Simulation summary

We ran GGA-PBE on cubic AgCNi3 (#221) (keeping the MgCNi3 lattice) and found that its computed band gap Eg is 0.00 eV. We ran PBE0@PBE on orthorhombic Si2N2O (#36) (uniaxial [010] strain of +2%) and found that its computed band gap Eg is 7.21 eV. When B1 AgBr (pressure: 6 GPa) is calculated with HSE, the computed band gap Eg is 1.87 eV. When AgBr (Fm-3m) at ambient pressure is measured, the band gap is 2.5 eV (powder, UV-vis diffuse reflectance). When rhombohedral C (#166) ((0001) biaxial strain, ε = -4.5%) is calculated with rev-vdW-DF2, the computed band gap Eg is 0.00 eV. In experiments on unstrained C (phase not stated), the band gap is 5.47 eV (indirect). When zinc-blende CdTe (uniaxial [001] strain of -3%) is calculated with PBE0@PBE, the computed band gap Eg is 2.09 eV. In experiments on unstrained CdTe (β, F-43m), the band gap is 1.44 eV (300 K). When AlB2-type ScB2 (pressure: 3 GPa) is calculated with RPBE, the computed band gap Eg is 0.00 eV. Experimentally, ScB2 (P6/mmm) at ambient pressure has a band gap of 0 eV (a metal, no gap). When rock-salt CaSe (#225) ((001) biaxial strain, ε = -1%) is calculated with r²SCAN+rVV10, the computed band gap Eg is 2.41 eV. Experiment gives unstrained CaSe (NaCl type, Fm-3m) a band gap of 3.85 eV (single crystal, 2 K, indirect, X conduction band to Γ valence band). When trigonal beryllium zinc sulfide BeZnS2 (#156) (+2% [0001] uniaxial strain, lateral dimensions fixed) is calculated with PBE0@PBE, the computed band gap Eg is 4.88 eV. We ran PBE+D3(BJ) on tetragonal ordered AlAs0.5Sb0.5 (#115) ((001) biaxial strain, ε = +0.75%) and found that its computed band gap Eg is 0.70 eV. We ran GGA-PBEsol on tetragonal zirconium tungsten nitride ZrWN (#129) and found that its computed band gap Eg is 0.00 eV. When rhombohedral HfSiC2 (#160) (keeping the TiSiC2 lattice) is calculated with DFT-LDA, the computed band gap Eg is 1.12 eV. When trigonal calcium beryllium phosphide CaBe2P2 (#164) is calculated with GW (G0W0 from PBE), the computed band gap Eg is 1.56 eV. When B1 PbSe is calculated with HSE, the computed band gap Eg is 0.71 eV. When it is measured, the band gap is 0.27 eV (cubic, 300 K). We ran HSE on rock-salt LiCl (Fm-3m) (at 7.5 GPa) and found that its computed band gap Eg is 8.29 eV. When LiCl (rock salt, Fm-3m) at ambient pressure is measured, the band gap is 9.4 eV (mostly low-temperature values). When cubic intermetallic Cu3Sn (#221) is calculated with GGA-PBE, the computed band gap Eg is 0.00 eV. Experimentally, Cu3Sn (Cmcm) has a band gap of 0 eV (metallic, no gap). We ran AM05 on NaNCO (R3m) (+2% biaxial strain in the (11-20) plane) and found that its computed band gap Eg is 4.50 eV.